r²SCAN + spin-orbit coupling run on Co3B (space group Cmcm) finished: anisotropy constant K = 0.99 MJ/m³, magnetocrystalline anisotropy (MCA) = 0.076 meV per magnetic atom, anisotropy field = 1.8 T, κ (magnetic hardness) = 0.81, upper limit of the energy product = 380 kJ/m³, magnetization due to electron spin = 1.38 T; vs measured: Co3B (Pnma): net moment 0.825 μB/atom (at a low temperature, on a bulk sample)
r2SCAN meta-GGA run on Ni5PtSn2 (space group I4/mmm) finished: DOS(EF) = 0.43 per eV per atom
r²SCAN+U run on K3Tl3NiF8 (space group R-3m) finished: valence band effective density of states Nv at 300 K = 3.4e+20 per cm³, energy separation to the next valence band of the same spin = 0.00 eV, E_VBM − E_VBM(opposite spin) = 0.14 eV
r²SCAN+U run on Cr2UO6 (space group P-31m) finished: net spin moment = 0.00 Bohr magnetons per atom
r2SCAN meta-GGA run on La3Au2Ga9 (space group Immm) finished: interband contribution to ε2 at 0.5 eV = 76, interband contribution to ε2 at 0.75 eV = 50, interband contribution to ε2 at 1 eV = 37, interband contribution to ε2 at 1.25 eV = 31, interband contribution to ε2 at 1.5 eV = 30, interband contribution to ε2 at 2 eV = 28
r2SCAN meta-GGA run on Sc4ZrPd (space group P4/mmm) finished: resistivity × MFP, worst axis = 41.8 ×10⁻¹⁶ Ω m²
r²SCAN+U+rVV10 shifted to the HSE06 gap run on Tl2MnCl3F (space group Immm) finished: refractive index along the a axis at 589 nm = 2.06, refractive index at 589 nm for light polarized along b = 2.10, refractive index nc at 589 nm = 2.08
r2SCAN meta-GGA run on HfIrGe (space group P-62m) finished: R at λ = 450 nm = 46 %, R at λ = 550 nm = 47 %, R at λ = 633 nm = 49 %, R at λ = 650 nm = 49 %
r2SCAN meta-GGA run on MoIr3Al2 (space group P4/mmm) finished: modulus of rigidity (G) = 166 GPa, elastic modulus (E) = 416 GPa, Poisson's ratio = 0.25, ρ_calc = 14.5 g cm⁻³, modulus of hydrostatic compression = 279 GPa, universal elastic anisotropy index = 0.17
r²SCAN+rVV10 run on CsNbBr6 (space group C2/c) finished: magnitude of the Nb quadrupole coupling constant = 3.78 MHz, highest Nb NQR frequency = 0.599 MHz
r²SCAN+rVV10 run on TlGdMnS3 (space group Cmcm) finished: Bader volume averaged over Tl sites = 30.0 Å3, Bader volume averaged over Gd sites = 16.5 Å3, Bader volume averaged over Mn sites = 12.6 Å3, Bader volume averaged over S sites = 29.8 Å3
r2SCAN meta-GGA run on Mn4ZnC2P (space group P-6m2) finished: E_f = -0.14 eV per atom